DFT results

DFT-LDA run on trigonal SrRu2O6 (space group P-31m, no. 162), biaxially strained by -4.5% in the (0001) plane finished: mean atomic volume = 12.7 Å³/atom
PET-OMat-S+D3(BJ) (machine-learned potential) run on tetragonal zinc aluminum selenide (ZnAl2Se4) (space group I-42m, no. 121) finished: mean atomic volume = 23.4 Å³/atom; vs experiment: ZnAl2Se4 (I-4): volume 23.58 Å³/atom (diffraction)
DFT (PBEsol) run on Zn2Hg4TeSe5 (space group Cm) finished: mean atomic volume = 27.4 Å³/atom
CHGNet 0.3.0 (machine-learned potential) run on VRuO4 (space group Cmmm) (remark: doubtful: it relaxed to a cell whose proportions differ from the given one's by over 8%) finished: mean atomic volume = 10.7 Å³/atom
r2SCAN+D3(BJ)-ATM+SOC run on monoclinic SnPt3S8 (space group C2/m, no. 12) finished: mean atomic volume = 20.2 Å³/atom
rev-vdW-DF2 run on TiSn3Se8 (space group P2/m) finished: mean atomic volume = 25.7 Å³/atom
HSE06 hybrid DFT run on orthorhombic PbGe (space group Imm2, no. 44) finished: mean atomic volume = 31.6 Å³/atom
r2SCAN meta-GGA run on tetragonal KAlS2 (space group I-4m2, no. 119) finished: mean atomic volume = 22.6 Å³/atom
EAM (force field) run on WTaCu2 (space group P-6m2) finished: mean atomic volume = 14.7 Å³/atom
vdW-DF3-opt2 run on Sn3GeTe4 (space group P3m1) finished: mean atomic volume = 33.8 Å³/atom
PET-OMAD-S (machine-learned potential) run on orthorhombic CsCdZn3As3 (space group Pmm2, no. 25) finished: mean atomic volume = 23.6 Å³/atom
HSE06 hybrid DFT run on orthorhombic Mo2PtCo (space group Pmm2, no. 25) finished: mean atomic volume = 13.8 Å³/atom
DFT (PBEsol) run on alpha-silver gallium oxide (space group R-3m, no. 166), uniaxially strained by -1.5% along [1-100] finished: mean atomic volume = 11.8 Å³/atom; vs experiment: unstrained AgGaO2 (Pna21): volume 13.59 Å³/atom (293 K, diffraction)
HSE06 hybrid DFT run on tetragonal Pt5SnSi (space group P4/mmm, no. 123) finished: mean atomic volume = 15.8 Å³/atom
HSE06 hybrid DFT run on Mg2Zn2S3Te (space group R3m), +0.75% biaxial strain in the (0001) plane finished: mean atomic volume = 23.9 Å³/atom
MACE-MPA-0+D3(BJ) (machine-learned potential) run on rhombohedral SZO (SrZrO3) (space group R3c, no. 161) finished: mean atomic volume = 14.2 Å³/atom; vs experiment: SrZrO3 (Pnma): volume 13.79 Å³/atom (diffraction)
DFT (PBEsol) run on tetragonal Zn5Ag (space group P4/mmm, no. 123) finished: mean atomic volume = 14.5 Å³/atom
HISS run on tetragonal Sc3Ru2Ga (space group P4/mmm, no. 123) finished: mean atomic volume = 17.1 Å³/atom
GFN1-xTB (tight binding) run on tetragonal silver mercury iodide (Ag2HgI4) (space group P-42m, no. 111) finished: mean atomic volume = 38.4 Å³/atom; vs experiment: volume 36.41 Å³/atom (diffraction)
PET-OMat-S+D3(BJ) (machine-learned potential) run on trigonal Ga5AlN2P4 (space group P3m1, no. 156) finished: mean atomic volume = 17.2 Å³/atom
DFT (PBEsol) run on orthorhombic PbBeSnTe3 (space group Imm2, no. 44) finished: mean atomic volume = 27.6 Å³/atom
r2SCAN meta-GGA run on RbNaAg2Se2 (space group P-3m1) finished: mean atomic volume = 25.6 Å³/atom
EAM (force field) run on tetragonal Zr4CoNi (space group I422, no. 97) finished: mean atomic volume = 18.0 Å³/atom
HSE06 hybrid DFT run on FrYSe2 (space group R-3m), -1.6% uniaxial strain along [11-20] finished: mean atomic volume = 33.1 Å³/atom